## hexagonal ZrCr2AlC2 (#194), in the unit cell of TiCr2AlC2
r2SCAN+rVV10 results
density of electronic states g(E) within roughly 0.4 eV on either side of the Fermi level: 0.732 states/eV per atom

## tetragonal Cs2Cd2AsBi (#99)
DFT-PBEsol results
remark: without LO-TO splitting
top zone-centre optical mode: 149 cm⁻¹

## monoclinic Mg2Ge3ZnS6 (#10)
r2SCAN+D3(BJ) results
remark: doubtful: it includes the strain energy of another functional's geometry
formation enthalpy: -0.79 eV atom⁻¹

## cubic Pb7SnSe8 (#225), biaxial ε∥ = +1%, (001) plane
DFT-r2SCAN results
calculated smallest valence-to-conduction band gap at the same k-point: 0.273 eV

## CaNiSi2 (R-3m)
DFT-HSE06 results
remark: doubtful: differences from other cells or methods may come from unequal k-meshes, smearings or other settings
G_VRH: 51.85 GPa
E_VRH: 130.4 GPa

## orthorhombic Hg2Cd3Se4Te (#44)
DFT-PBEsol results
mean atomic volume: 29.7 Å³/atom

## ZrFeRh4 (F-43m)
DFT-r2SCAN results
net magnetization: 0.76 μ_B/atom

## monoclinic Cd8SeS3Te4 (#6)
DFT-HSE06 results
mean atomic volume: 30.6 Å³/atom

## tetragonal TbMnSb2 (#129), biaxial ε∥ = +1.2%, (001) plane
DFT-PBEsol results
lattice parameter along the a axis: 4.298 Å
c-axis length: 9.792 Å
mass per unit volume: 8.397 g/cc
avg. NN distance rNN: 2.889 Å
minimum distance from Mn to its nearest neighbors: 2.668 Å
longest center-to-vertex distance in the Mn coordination polyhedron: 3.314 Å

## cubic CsVN2 (#227), -0.5% uniaxial deformation along [110]
DFT-HSE06 results
mean atomic volume: 17.7 Å³/atom

## rhombohedral AuAg6 (#166), at a pressure of 7.5 GPa
DFT-r2SCAN results
lattice parameter along the a axis: 4.535 Å
c-axis length: 19.41 Å
mass per unit volume: 12.16 g/cc
avg. NN distance rNN: 2.765 Å
minimum distance from Ag to its nearest neighbors: 2.764 Å
longest center-to-vertex distance in the Ag coordination polyhedron: 2.788 Å

## CO2 phase III, biaxial ε∥ = +0.75%, (010) plane
HSE06+D3 results
remark: without LO-TO splitting
top zone-centre optical mode: 2452 cm⁻¹
expt.: CO2 (alpha-CO2 (cubic), Pa-3): highest zone-centre phonon = 2344 cm⁻¹ (film, 65 K, infrared transmission spectroscopy)